Calculated properties

According to r2SCANh, pre-perovskite PbTiO3 (I4/m) has a calculated direct band gap of 3.39 eV, a bandgap calculated with spin–orbit coupling (SOC) of 3.35 eV, a ρ of 6.88 g/cc and an E_hull (compound itself excluded from the hull) of -20 meV atom⁻¹. When PbTiO3 (P4mm) is measured, the density is 7.96 g/cm³.

According to r²SCAN, monoclinic magnesium zirconium nitride (MgZr4N6) (#15) has a calculated direct band gap of 2.02 eV.

At the HSE level, tetragonal Bi8Sn2AuCo9Zr6Hf4 (#81) shows a calculated direct band gap of 1.24 eV.

At the HSE level, In4SeS3 (P63/mmc) shows a calculated direct band gap of 1.57 eV.

According to HSE, rhombohedral ordered GeSe0.75S0.25 (#160) has a calculated direct band gap of 0.72 eV.

At the r2SCANh level, monoclinic Sn2TiPb4TeO13 (#4) shows a calculated direct band gap of 2.46 eV, a ρ of 8.28 g/cc and an E_hull (compound itself excluded from the hull) of -3 meV atom⁻¹.

According to HSE, rhombohedral W4Cd4Cu2K5Te8Cl15 (#146) has a calculated direct band gap of 1.23 eV.

According to r²SCAN, triclinic IrSi3As3 (#1) has a calculated direct band gap of 1.46 eV. In the lab, IrSi3As3 (Cm) shows a smallest direct gap of 1.55 eV (powder, diffuse reflectance).

According to HSE, cubic mercury bromide (HgBr2) (#227) has a calculated direct band gap of 2.81 eV. Experimentally, HgBr2 (Cmc21) has a band gap of 3.3 eV.

According to HSE, tetragonal gallium hafnium tantalum oxide (GaHf2TaO8) (#121) has a calculated direct band gap of 5.37 eV.

According to HSE, trigonal potassium mercury aluminum telluride (KHg2AlTe4) (#152) has a calculated direct band gap of 1.83 eV.

At the HSE level, LiMgScTeSe2 (R3m) shows a calculated direct band gap of 2.31 eV.